Computed values

| crystal | symmetry | case | method | remark | result | lab value |
|---|---|---|---|---|---|---|
| HfTa3Si4 | Pmm2 | - | PET-MAD-S 1.6 (machine-learned potential) | doubtful: it relaxed to a cell whose proportions differ from the given one's by over 8% | softest optical mode frequency at q = 0 (negative if unstable) -80.37 cm⁻¹ | - |
| rock-salt BaSe | Fm-3m | - | SevenNet-0 (machine-learned potential) | - | speed of sound (longitudinal, polycrystalline) 3.707 km/s; speed of sound (shear waves, polycrystal) 2.020 km/s; θD from elastic constants 201.6 K | - |
| cubic Be4Se3S | P-43m | -2% biaxial strain in the (111) plane | PBE | - | softest optical mode frequency at q = 0 (negative if unstable) 141.8 cm⁻¹; direction-averaged optical dielectric constant 5.887 | - |
| rhombohedral ScBi2FeO6 | R3 | +1% biaxial strain in the (0001) plane, other dimensions held | PBE | - | calculated band-gap energy 1.05 eV | - |
| monoclinic ZrPtS4 | P2/m | +1% uniaxial strain along [001] | GW (G0W0 from PBE) | - | calculated band-gap energy 1.24 eV | - |
| FeTe2 | P-3m1 | - | r²SCAN | doubtful: it includes the strain energy of another functional's geometry | E − E(Pnnm) 116.4 meV per atom | - |
| rhombohedral MgZnSe2 | R-3m | - | PBEsol | - | calculated Eg^dir 0.633 eV | - |
| monoclinic NiAl4 | C2/m | at 15 GPa | EAM (force field) | - | average volume per atom 12.9 A^3/atom | - |
| CdSiMoO6 | P312 | +1.2% uniaxial strain along [1-100] | BLYP | - | strain energy 0.929 meV per atom; uniaxial stress σ (positive in tension) 2.006 GPa | - |
| orthorhombic TiGeSi | F222 | +3% uniaxial strain along [100] | PBEsol | - | N(E) within ~0.2 eV of EF 0.347 states/eV per atom; strain energy 9.102 meV per atom; uniaxial stress σ (positive in tension) 7.074 GPa | - |
| tetragonal CdZnO2 | P-4m2 | +2.4% biaxial strain in the (001) plane, other dimensions held | PBEsol | - | strain energy 11.27 meV per atom; average in-plane stress (tensile positive) 5.388 GPa | - |
| orthorhombic Cd2HgF6 | Immm | - | SevenNet-l3i5 (machine-learned potential) | - | average volume per atom 14.2 A^3/atom | - |
| lead diiodide (PbI2) | - | free-standing 2D crystal | rSCAN | doubtful: it includes the strain energy of another functional's geometry | formation energy -0.91 eV/atom | - |
| InGaAsSb | Cm | +3% biaxial strain in the (010) plane | PBEsol | - | strain energy 17.09 meV per atom; average in-plane stress (tensile positive) 3.050 GPa | - |
| monoclinic Sc2CoIrO6 | C2/m | - | SevenNet-l3i5 (machine-learned potential) | doubtful: it relaxed to a cell whose proportions differ from the given one's by over 8% | softest optical mode frequency at q = 0 (negative if unstable) 36.73 cm⁻¹ | - |
| monoclinic Hf2VN3 | P2/m | - | HSE06 | - | maximum site-projected spin moment 2.226 μB | - |
| monoclinic Y6ScGaN8 | C2/m | -0.5% uniaxial strain along [001] | PBE | - | calculated band-gap energy 0.39 eV | - |
| brucite-type H2NiO2 | - | at 1 GPa | rSCAN | - | magnetization M 0.40 μB/atom | - |
| trigonal manganese dibromide (MnBr2) | P-3m1 | on the lattice of CoBr2 | PBE | - | magnetization M 1.67 μB/atom | - |
| trigonal SnW2MoS8 | P3m1 | - | optB88-vdW | - | N(E) within ~0.4 eV of EF 0.071 states/eV per atom | - |
| tetragonal GeBiInSe4 | I-4m2 | - | PBE | - | formation energy -0.25 eV/atom | - |
| rhombohedral Li2NbSbSe6 | R-3 | - | PBEsol | - | ρ 5.339 g cm⁻³; mean nearest-neighbor separation 2.568 Å; length of lattice vector a 6.554 Å; cell length c 17.62 Å; ⟨dNN⟩ (Sb site, 8-fold coordination) 2.821 Å | - |
| trirutile cobalt(II) tantalate | - | spins alternating (001) planes | PBEsol0 | - | calculated Eg^dir 4.442 eV; maximum site-projected spin moment 2.722 μB | CoTa2O6 (P42/mnm): optical gap 3.22 eV (taking the gap as direct, at an unstated temperature, by diffuse reflectance, on a powder) |
| tetragonal Ni2CoPd | P4/mmm | - | PET-OMat-S (machine-learned potential) | - | bulk elastic modulus 189 GPa | - |